At the revPBE+D3(BJ) level, a freestanding sheet of CaH$_4$CdO$_4$ in P2/m (1 layer) shows an E$_{vac}$ − E$_{CBM}$ of 1.1 eV.
According to DFT (LDA), the ordered PbS$_{0.8}$Se$_{0.2}$ (010) surface in Immm (11.9 Å film) has an E$_{vac}$ − E$_{CBM}$ of 3.7 eV.
According to DFT (LDA), the (001) surface of rock-salt RbCl in Fm-3m (13.1 Å film) has an E$_{vac}$ − E$_{CBM}$ of 1.7 eV. In experiments on RbCl (Fm-3m), the electron affinity is 0.5 eV (film, photoelectric yield with synchrotron radiation).
According to PBE+D3(BJ), a sheet of Ga2SeS in P3m1 (3 layers) (remark: doubtful) has an E$_{vac}$ − E$_{CBM}$ of 4.5 eV.
At the RPBE level, the (010) surface of HfZrO4 in Pc (5.3 Å film) shows an E$_{vac}$ − E$_{CBM}$ of 3.0 eV.
At the MS2 level, a freestanding sheet of WS$_2$ (tungsten disulfide) in P6$_3$/mmc (2 layers) shows an E$_{vac}$ − E$_{CBM}$ of 3.9 eV. In experiments on WS2 (R3m), the electron affinity is 3.62 eV (film, 1 layer, inverse photoemission with UPS).
At the DFT-PBE level, the AgScS$_2$ (11$\bar{2}$0) surface in R3m (7.4 Å film) shows an E$_{vac}$ − E$_{CBM}$ of 4.0 eV.
According to HSE06@PBE, the (010) surface of Ca4PAsI2 in C2/m (8.7 Å film) has an E$_{vac}$ − E$_{CBM}$ of 2.2 eV.
At the DFT-PBE level, the ordered Sn$_{0.25}$Si$_{0.75}$ (010) surface in Fmm2 (9.6 Å film, hydrogen-capped) shows an E$_{vac}$ − E$_{CBM}$ of 3.7 eV.
At the hybrid DFT (HSE06) level, the (100) surface of MnSeO$_3$ (manganese selenite) in Pnma (9.0 Å film) (remark: not the ground state) shows an E$_{vac}$ − E$_{CBM}$ of 3.3 eV.
At the PBE0@PBE level, the beta-cristobalite silica (110) surface in I$\bar{4}$2d (7.1 Å film) shows an E$_{vac}$ − E$_{CBM}$ of 3.7 eV. When SiO2 (amorphous) is measured, the electron affinity is 0.9 eV (298 K).
According to DFT (r2SCAN), the ordered Ga$_{0.75}$Al$_{0.25}$N (010) surface in Cm (4.7 Å film) has an E$_{vac}$ − E$_{CBM}$ of 3.9 eV.